DFT results

Calculations on Sb4Se3Te3 [No. 12] with PBE yield a bulk modulus B of 16 GPa.
Calculations on the point defect O_{N} (next to 3 Al and 1 In) in Al3GaIn2N6 [No. 8] (on 1 of 18 sublattice sites) with PBEsol+D3(BJ) yield a calculated largest eigenvalue gap in the neighborhood of the Fermi level of 1.350 eV and a calculated energy gap between occupied and unoccupied states of 0.000 eV.
Calculations on In4AlGaP4As2 [C222] with PET-OMat-S (machine-learned potential) yield a formation energy of -0.30 eV/atom.
With optB86b-vdW, we obtain for the (0001) surface of hcp Pd [P63/mmc] (11.4 Å film) a surface energy per unit area of 1.67 J/m^2. In experiments on Pd (fcc, Fm-3m), the mean surface energy is 2.1 J/m².
With PBEsol, we obtain for TaBa2LaO6 [No. 12] a formation energy of -3.17 eV/atom.
With PBE0@PBE, we obtain for a Ga2SeS(100) slab [No. 31] (9.3 Å thick film) a CBM depth below vacuum of 3.48 eV.
With PBE0, we obtain for the neutral point defect V_{Se} in Bi2O2Se [No. 139] (supercell size: 25 atoms) a calculated energy gap between occupied and unoccupied states of 0.137 eV.
With PBE, we obtain for NiO [No. 225] a N(E) within ~0.2 eV of EF of 0.643 states/eV per atom.
Calculations on a neutral Al vacancy (site 2 of 2) in MgAl3B8 [P6/mmm] (48-atom cell, from the pure elements) with PBE (remark: doubtful) yield a formation energy of 0.07 eV.
Calculations on the (001) surface of Ni3Sn4 [C2/m] (15.3 Å film) with PBE yield a mean NN distance of 2.581 angstrom, a slab thickness d between the centres of the outermost atoms of 13.34 angstrom and a shortest nearest-neighbor distance of 2.488 angstrom.
Calculations on GaAl3PSb3 [No. 38] with PBEsol yield a formation energy of -0.14 eV/atom.
Calculations on the (10-10) surface of δ′-NbN [P63/mmc] (5.1 Å film) with rVV10 yield a workfunction of 3.90 eV. In experiments on NbN (phase not stated), the work function is 3.92 eV.
Calculations on a γ-Nb4N3(100) slab (8.7 Å thick film) with PET-OMat-S (machine-learned potential) yield a surface energy per unit area of 1.31 J/m^2.
With GFN1-xTB (tight binding), we obtain for SnGeSi14 [Cm] a calculated VBM–CBM gap of 0.18 eV.
With PBE, we obtain for β-ZnP2 [P21/c] a mean atomic volume of 20.2 A^3/atom. As measured, ZnP2 (P43212) has a volume of 19.82 Å³/atom (diffraction).
Calculations on an IrSbTe(100) slab [No. 29] (9.6 Å thick film) with PBE (remark: doubtful: it includes the strain energy of another functional's geometry) yield a surface energy per unit area of 0.97 J/m^2.
Calculations on the neutral point defect V_{Ge} (6-fold site) in SnGe2SeTe2 [No. 156] (24-atom host supercell, chemical potentials taken from the elemental phases) with LDA (remark: doubtful) yield a formation energy of 0.63 eV.
Calculations on P substituting for S in Nb2SSe3 [P3m1] (1 in 4) with PBE+D3(BJ) yield a lattice constant a of 3.422 angstrom, a unit cell dimension c of 12.30 angstrom, a mean dopant–neighbour distance over the 3 closest atoms of 2.441 angstrom and an atomic volume change ΔΩ/Ω0 of 0.753 %.
Calculations on the (110) surface of HfTiO4 [Pmc21] (3.6 Å film) with LDA yield a CBM depth below vacuum of 4.04 eV.
With PET-MAD-S 1.6 (machine-learned potential), we obtain for AlGaP2 [Cm] a formation energy of -0.41 eV/atom.
With PBE+D3(BJ), we obtain for the point defect As_{Te} (6-fold site) in Sb2STe2 [No. 160] (on 1 of 14 sublattice sites) a lattice constant a of 4.124 angstrom, a unit cell dimension c of 28.83 angstrom, a mean dopant–neighbour distance over the 6 closest atoms of 2.972 angstrom and an atomic volume change ΔΩ/Ω0 of -1.497 %.
Calculations on a ZnMgO2(11-20) slab [No. 166] (7.6 Å thick film) with PBE yield a mean NN distance of 2.060 angstrom, a slab thickness d between the centres of the outermost atoms of 6.006 angstrom and a shortest nearest-neighbor distance of 2.001 angstrom.
Calculations on a MnP-type NiGe(010) slab (6.9 Å thick film) with PET-OMat-S (machine-learned potential) yield a surface energy per unit area of 1.36 J/m^2.
With r²SCAN, we obtain for Al2Ga2SbAs3 [No. 156] (remark: doubtful: it includes the strain energy of another functional's geometry) a formation energy of -0.43 eV/atom.
Calculations on a thin film exposing the (0001) face of Ti (thickness ~12 Å, Al replacing the outermost Ti atoms) with PBEsol yield a workfunction of 4.55 eV.
Calculations on Cu substituting for Ge in Ru2GeSi [P4/mmm] (1 in 8) with PBEsol yield a N(E) within ~0.4 eV of EF of 0.273 states/eV per atom.
Calculations on the point defect W_{Ta} (site 1 of 2) in Ta2ScYO8 [No. 3] (on 1 of 4 sublattice sites) with TPSS (remark: doubtful: it includes the strain energy of another functional's geometry) yield a ΔE_sub of 3.77 eV.
Calculations on CaY2Te2Se2 [P2/m] with HSE06 yield a calculated VBM–CBM gap of 1.65 eV.
Calculations on the point defect Ge_{Al} in AlInSb2 [No. 160] (+0.75% (0001) biaxial strain ({111} of the parent cubic lattice), 1 out of 7 replaced) with PBEsol yield a lattice constant a of 4.518 angstrom, a unit cell dimension c of 21.90 angstrom, a mean dopant–neighbour distance over the 4 closest atoms of 2.762 angstrom and an atomic volume change ΔΩ/Ω0 of 0.152 %.
Calculations on an AlIn6(100) slab [No. 12] (11.7 Å thick film) with PBE yield a workfunction of 3.85 eV.
Calculations on a TaBiTe4(100) slab [No. 31] (7.7 Å thick film) with HSE06 yield a CBM depth below vacuum of 4.17 eV.
With PBEsol, we obtain for the (11-20) surface of SbTiO3 [R3m] (5.6 Å film) a CBM depth below vacuum of 3.59 eV.